Calculated properties

According to r2SCAN, InCo₆Fe₅ [Immm] (-1.6% biaxial strain in the (001) plane) has a net moment of 2.1 μB per atom.

According to r2SCAN, Co₇Rh [P6̄m2] (-1.2% biaxial strain in the (11-20) plane) has a net moment of 1.7 μB per atom.

According to LDA, FeSc₂SrO₆ [R3̄] has a net moment of 0.2 μB per atom.

At the r2SCAN level, Pd₁₂Mn₃Mo [P4/mmm] (at 3 GPa) shows a net moment of 0.9 μB per atom.

At the HLE17 level, Cr₂FeNaO₈ [C2/m] shows a net moment of 0.4 μB per atom.

According to HSE06, NpCuSbO [P4/nmm] has a net moment of 0.8 μB per atom.

According to AM05, AlCrLa₂O₆ [P4/mmm] (remark: not the ground state) has a net moment of 0.3 μB per atom.

According to r2SCAN, SnFeMn [Pnma] has a net moment of 2.1 μB per atom.

According to r2SCAN+rVV10, Au₈Fe₃ [C2/m] (spins ferromagnetic) has a net moment of 0.9 μB per atom.

According to rVV10, FePu₂ [P6̄2m] (remark: doubtful) has a net moment of 3.1 μB per atom.

According to r2SCAN, NiFe₃ [P2/m] has a net moment of 2.2 μB per atom.

Experiment gives unstrained AlFeCo2 (L2_1, Fm-3m) a saturation moment per atom of 1.23 μB. At the HSE06 level, full-Heusler AlFeCo₂ (+2.4% biaxial strain in the (110) plane, other dimensions held) shows a net moment of 1.3 μB per atom.

In the lab, CrTe2 (P-3m1) shows a saturation moment per atom of 0.7 μB (magnetisation). At the r2SCAN level, CrTe₂ [C2/m] (spins parallel) shows a net moment of 0.8 μB per atom.

In the lab, unstrained Ga5Mn2 (P4/mbm) shows a saturation moment per atom of 0.3871 μB (magnetisation measurement). According to r2SCAN, Ga₅Mn₂ [P4/mbm] (+3.6% biaxial strain in the (110) plane) has a net moment of 0.8 μB per atom.

According to HSE06, C₄H₁₂Cl₂CoN₂₀ [P4nc] (at 16 GPa) has a net moment of 0.0 μB per atom.

According to mBJ, rhodochrosite (MnCO₃) [R3̄c] (-1% uniaxial strain along [0001]) has a net moment of 0.0 μB per atom.